r²SCAN run on antifluorite lithia finished: calculated widest gap near the Fermi level = 5.723 eV, calculated gap between filled and empty levels = 5.723 eV [observed: band gap 8.0 eV]
HSE06 run on PNO in Cc, As substituting for N, 6.25% As finished: calculated widest gap near the Fermi level = 4.631 eV, calculated gap between filled and empty levels = 4.631 eV
HISS run on Mg3BN3 in P4/mmm, P substituting for N (6-fold site), 1 in 24 finished: calculated widest gap near the Fermi level = 1.314 eV, calculated gap between filled and empty levels = 1.314 eV
r2SCAN+D3(BJ) run on Bi₂CN₁₇ in P1, middle pair (remark: doubtful) finished: calculated widest gap near the Fermi level = 1.310 eV